cadmium(II) telluride (CdTe), (110) face, 7.0 Å film / HSE / E_vac − E_VBM: 5.79 eV [experimental value: ionisation energy 5.8 eV ((110) face)]
V5S4 [I4/m, no. 87], (110) face, 6.3 Å film / GGA-PBEsol / E_surf: 1.11 J m⁻²
CoAl6 [R-3m], Ga substituting for Al (site 1 of 3), 1 in 24 / LDA / density of states within about 0.4 eV of the Fermi energy: 0.505 states/eV per atom / spin polarization near EF: -6.94 % / maximum local spin moment: 0.368 Bohr magnetons
MoW2S6, neutral Mo vacancy in a sheet, 36-atom cell / HSE / E_vac − E_VBM: 6.14 eV
CoSO [P3m1, no. 156], sheet, 2 layers / PBE+D3(BJ) / calculated bandgap: 0.00 eV
TiNiGe [Pnma, no. 62] / GGA-PBEsol / a-axis length: 6.179 Å / unit cell dimension b: 3.711 Å / lattice constant c: 7.075 Å / mass density: 7.336 g/cm^3 / average nearest-neighbor distance: 2.425 Å / shortest interatomic contact: 2.343 Å [experimental value: a = 6.244, b = 3.747, c = 7.147 Å (powder, experimental cell quoted from ICSD 53862, on the paper's own axes), density 7.11 g/cm³ (NiTiSi type, 293 K, X-ray density, X-ray diffraction)]
WMoSi4 [P21/m, no. 11] / GGA-PBE / lowest optical phonon frequency at Γ (imaginary shown as negative): 148.1 1/cm
Ni2Cu3 [Immm, no. 71], (001) face, 12.7 Å film / PET-OMat-S (machine-learned potential) / E_surf: 2.42 J m⁻²